Computed values

tetragonal tantalum(V) oxybromide in P4_2/mnm, No. 136
functional: r2SCAN+rVV10
net spin moment: 0.0 μ_B/atom

tetragonal TlInTeO6(101) in P4_2nm, No. 102
functional: r2SCAN+rVV10
surface formation energy: 1.3 J m-2

monoclinic GeSiS3 in P2_1, No. 4
functional: r2SCAN+rVV10
volume per atom: 24 Å3/atom

tetragonal YFe5Ge in P4/nmm, No. 129
functional: r2SCAN
remark: the magnetic order is undecided
net spin moment: 1.9 μ_B/atom

tetragonal niobium arsenide(110) in I4_1md, No. 109
functional: r2SCAN
surface formation energy: 2.0 J m-2

tetragonal V4Si5As3(001) in P4mm, No. 99, slab: large
functional: RPBE
RPBE-calculated hydrogen adsorption energy ΔE_H*: -0.20 eV
RPBE adsorption energy of H relative to that of S: 0.79 eV

NbSiP in C2/m
functional: r2SCAN
volume per atom: 17 Å3/atom

hexagonal lanthanum dialuminide in P6/mmm, No. 191
functional: r2SCAN
volume per atom: 26 Å3/atom

CsScSe2 in P63/mmc
functional: r2SCAN+rVV10
computed Eg: 1.7 eV

tetragonal KLaTiO4 in P4/nmm, No. 129
functional: HSE06
computed direct band gap: 4.25 eV
measured: band gap 4.09 eV (powder)

pyrochlore mercury pyroantimonate
functional: SCAN
density: 8.95 g/cc

hexagonal Hf3ZnC2 in P6_3/mmc, No. 194
functional: r2SCAN
volume per atom: 15 Å3/atom

tetragonal RbGdSi(CN2)4 in I-4, No. 82
functional: r2SCAN+rVV10
bulk modulus: 27 GPa

trigonal Co18Au20Ge3 in P-3, No. 147
functional: r2SCAN
remark: the magnetic order is undecided
largest local moment: 1.98 μB
magnetization: 0.63 T
absolute spin polarisation at the Fermi level: 42 %
magnetic energy difference ΔE = E_other − EFM (lowest-energy other order): 0.0 meV per magnetic atom

MoSi2O7 in Cm
functional: r2SCAN+U
net spin moment: 0.0 μ_B/atom

NbRh3Ga2 in P4/mmm
functional: r2SCAN
density: 10.54 g/cc
energy above the convex hull of competing phases: 13 meV/atom
atomization energy per atom: 5.43 eV atom⁻¹
electronic DOS g(EF): 0.32 per eV per atom

orthorhombic VNiSi(210) in Pnma, No. 62
functional: r2SCAN
surface formation energy: 2.2 J m-2

monoclinic Cd2Be3Se5 in C2, No. 5
functional: r2SCAN+rVV10
formation energy from the elements: -0.8 eV atom⁻¹

trigonal Na4BaSrO4 in P-3m1, No. 164
functional: G0W0 from r2SCAN
computed Eg^QP (G₀W₀): 5.03 eV

tetragonal HfSn2O4 in P4_2/mbc, No. 135
functional: r2SCAN+rVV10
computed Eg: 2.1 eV

CaPb2O3 in Pnma
functional: r2SCAN+rVV10
bulk modulus: 30 GPa

orthorhombic nickel diantimonide(211) in Pnnm, No. 58, NM calculation
functional: r2SCAN
work function: 4.6 eV

W2SeS3 in Pbcm
functional: r2SCAN+rVV10
formation energy from the elements: -0.8 eV atom⁻¹

Co3VN4 in P-43m
functional: HSE06
computed Eg: 0.0 eV

ZnAu2SiSe4 in I-4, (211) surface
functional: r2SCAN
remark: perhaps lowered by a distortion
surface formation energy: 0.2 J m-2

NaCuAl2Te4 in I-4
functional: r2SCAN+rVV10
density: 4.48 g/cc
energy above the convex hull of competing phases: 61 meV/atom
atomization energy per atom: 3.39 eV atom⁻¹

tetragonal Zr2NbGe2 in P4/mbm, No. 127
functional: r2SCAN, from the Fermi surface
mean plasma energy ħω_p: 3.46 eV

tetragonal Gd4Bi2O9 in I4/m, No. 87, face: (1 1 0)
functional: r2SCAN
surface energy γ of the (110) face with its energetically favored termination: 0.68 J m-2

monoclinic Sr7HgTa32O88 in C2, No. 5
functional: r2SCAN
volume per atom: 13 Å3/atom

Mg3B2N4 in I213, Zn on Mg's site
functional: r2SCAN, against HSE06's band edges
donor depth below Ec: 3.88 eV
trap depth of the deepest defect level, relative to the nearest band edge: 0.83 eV

hexagonal Cu3Au3Ga2Al in P-62m, No. 189
functional: r2SCAN
formation energy from the elements: -0.1 eV atom⁻¹

monoclinic dimolybdenum phosphide in P2_1/m, No. 11
functional: r2SCAN
net spin moment: 0.0 μ_B/atom